First-principles data

| compound | space group | case | measured | theory | calculated Eg^dir [eV] |
|---|---|---|---|---|---|
| CdSr₂As₂ | Cmc2₁, #36 | (100) surface, film thickness 6.6 Å | - | DFT-HSE06 | 0.953 |
| InKO₂ | P6₃/mmc, #194 | - | - | DFT-PBEsol | 2.325 |
| ScSbSe₂Te | Cm, #8 | 2D sheet, number of layers: 2 | - | rVV10 | 0.467 |
| germanium selenide | R-3m, #166 | 2D sheet, number of layers: 2 | GeSe (Pnma): smallest direct gap 1.52 eV (nanostructure, 4 layers, diffuse reflectance) | WC | 0.944 |